## Mg5ZnTe6 (P31m)
DFT-HSE06 results
computed band gap: 3.10 eV

## tetragonal Ru₄Zn₂SnGe (P4/mmm)
DFT-PBEsol results
formation energy: -0.10 eV/atom

## orthorhombic KTlS₃ (Cmc2₁)
DFT-r2SCAN results
electron effective mass: 0.40 m_e

## cubic SiBr₄ (I-43m)
PBEsol+D3(BJ) results
volume: 35.5 Å³/atom
measured: SiBr4 (P21/c): volume = 33.91 Å³/atom (147 K, diffraction)

## TiIrRhIn (I-4m2), -0.5% biaxial strain in the (001) plane
DFT-PBEsol results
density of states within about 0.2 eV of the Fermi level: 0.306 states/eV per atom
mean Fermi velocity: 6.385 10⁵ m/s
energy relative to the unstrained cell: 0.704 meV/atom
mean in-plane stress, positive in tension: -1.315 GPa

## rhombohedral BaCdS₂O₈ (R-3), cell parameters taken from BaMgS₂O₈
DFT-PBEsol results
static dielectric constant: 8.1

## orthorhombic N (C222₁), under 3 GPa
DFT (LDA) results
computed band gap: 5.55 eV
measured: N2 (Pa-3): optical gap = 8.5 eV (film, 6 K, VUV absorption)

## trigonal LuAlWO₆ (P312)
DFT-PBEsol results
formation energy: -2.86 eV/atom

## cubic La₆LuScO₂ (Fm-3m), -0.5% equibiaxial strain in (001)
HISS+SOC results
density of states within about 0.2 eV of the Fermi level: 0.650 states/eV per atom
energy relative to the unstrained cell: 0.430 meV/atom
mean in-plane stress, positive in tension: -0.483 GPa

## monoclinic Cs₄AuCuAs₂ (C2/m), +1.5% strain applied along the [100] axis
DFT-PBEsol results
lowest optical phonon at the zone centre (negative if imaginary): 35.60 cm⁻¹

## orthorhombic Sr₄SeS₂Te (Pmmm)
DFT-PBEsol results
bulk modulus: 45 GPa

## monoclinic ZnN₆ (P2₁/c), +2% equibiaxial strain in (001)
PET-MAD-S 1.6+D3(BJ) (machine-learned potential) results
remark: without LO-TO splitting
highest zone-center phonon: 2246 cm-1

## La3Y3Zn3AlGa2 (Imm2)
DFT-HSE06 results
volume: 25.2 Å³/atom

## TiCu2Al (P4mm)
DFT-PBEsol results
resistivity at 300 K: 23.1 μΩ cm

## hexagonal HgWN₂ (P6₃/mmc)
DFT-r2SCAN results
formation energy: 0.10 eV/atom

## tetragonal B₂NP (I-42d)
DFT-PBEsol results
transverse speed of sound in a polycrystal: 8.314 km/s
elastic Debye temperature: 1332 K